DFT results

* zirconium niobium tungsten nitride (ZrNbWN<sub>5</sub>) (space group Pnma, No. 62): r2SCAN meta-GGA ρ<sub>calc</sub> 7.25 g cm⁻³, cohesive energy E<sub>c</sub> 6.50 eV per atom
* CrFeB8 (space group P21/c), no spin: r2SCAN meta-GGA ρ<sub>calc</sub> 4.46 g cm⁻³, cohesive energy E<sub>c</sub> 5.92 eV per atom, DOS at the Fermi level 0.399 per eV per atom
* Y3B2 (space group Pmmm): r2SCAN meta-GGA formation energy from the elements -0.33 eV per atom
* Al(NO<sub>3</sub>)<sub>2</sub>F (space group P2<sub>1</sub>/c, No. 14): r2SCAN+rVV10 computed smallest direct gap 4.09 eV
* Sr<sub>4</sub>SiSe<sub>2</sub> (space group C2/m, No. 12): r2SCAN meta-GGA magnetic moment per atom 0.00 μB per atom
* Y5N4 (space group P-3m1): r2SCAN meta-GGA (remark: the magnetic order is undecided) magnetic moment per atom 0.03 μB per atom
* platinum germanide (Pt<sub>4</sub>Ge) (space group P4/mbm, No. 127): r2SCAN meta-GGA ρ<sub>calc</sub> 18.57 g cm⁻³, energy relative to competing phases 26 meV atom⁻¹, cohesive energy E<sub>c</sub> 5.55 eV per atom, DOS at the Fermi level 0.74 per eV per atom
* titanium tungsten oxide (TiW<sub>2</sub>O<sub>7</sub>) (space group C2/c, No. 15): HSE06+D3 ρ<sub>calc</sub> 7.95 g cm⁻³
* full-Heusler Co<sub>2</sub>ZrSn: r2SCAN meta-GGA largest site-resolved magnetic moment 1.25 μB, J<sub>s</sub> 0.38 T, absolute value of the spin polarization at E<sub>F</sub> 100 %, energy change from FM to the most stable non-FM ordering 119 meV per magnetic atom [measured: saturation moment per atom 0.41 μB]
* GaAsSe (space group Pm), (10-1) surface: r2SCAN meta-GGA (remark: may be polar) surface energy γ 0.36 J/m²
* La<sub>3</sub>CuSiS<sub>7</sub> (space group P6<sub>3</sub>, No. 173): rev-vdW-DF2 magnetic moment per atom 0.00 μB per atom
* nickel zirconium oxide (Ni<sub>2</sub>ZrO<sub>5</sub>) (space group Pbam, No. 55): r2SCAN+U formation energy from the elements -1.99 eV per atom
* sodium tungsten oxide (Na<sub>4</sub>WO<sub>5</sub>) (space group C2/c, No. 15): r2SCAN meta-GGA magnetic moment per atom 0.00 μB per atom
* TaPtCu (space group Pnma), (110) surface: r2SCAN meta-GGA electron work function 4.29 eV
* Cs-Ba-Bi compound Cs<sub>2</sub>Ba<sub>3</sub>Bi<sub>4</sub> (space group P2<sub>1</sub>/c, No. 14): r2SCAN meta-GGA ε<sub>elec</sub> from r2SCAN 9.34
* HoOBr (space group Pmmn, No. 59): HSE06 hybrid DFT (remark: 4f levels left out) computed E<sub>gap</sub> 5.66 eV
* AuGeSe<sub>3</sub> (space group P-1, No. 2): r2SCAN+rVV10 magnetic moment per atom 0.00 μB per atom
* Co2CuAl3 (space group P4/mmm): r2SCAN meta-GGA ρ<sub>calc</sub> 6.10 g cm⁻³, energy relative to competing phases 7 meV atom⁻¹, cohesive energy E<sub>c</sub> 4.46 eV per atom, DOS at the Fermi level 0.24 per eV per atom
* Zn2AuSbO6 (space group P21/c): r2SCAN+rVV10 mean atomic volume 13.2 Å³ per atom
* SnGe (space group C2/m), (001) surface: r2SCAN meta-GGA electron work function 4.25 eV
* FeCN<sub>3</sub>H<sub>6</sub>S<sub>2</sub> (space group P-1, No. 2): the RPA on the spins' coupling (on r2SCAN+U's orbitals) RPA ferromagnetic stabilization energy -563 meV per magnetic atom
* indium hafnium oxide (In<sub>2</sub>HfO<sub>5</sub>) (space group P-1, No. 2): r2SCAN meta-GGA formation energy from the elements -2.52 eV per atom
* promethium tantalum bromide (PmTaBr<sub>8</sub>) (space group P2/c, No. 13): r2SCAN+rVV10 formation energy from the elements -1.45 eV per atom
* calcium chromium oxide (CaCr<sub>2</sub>O<sub>4</sub>) (space group Pmma, No. 51): r2SCAN+U ρ<sub>calc</sub> 4.23 g cm⁻³ [measured: CaCr2O4 (phase not stated): density 4.8 g/cm³ (pycnometry)]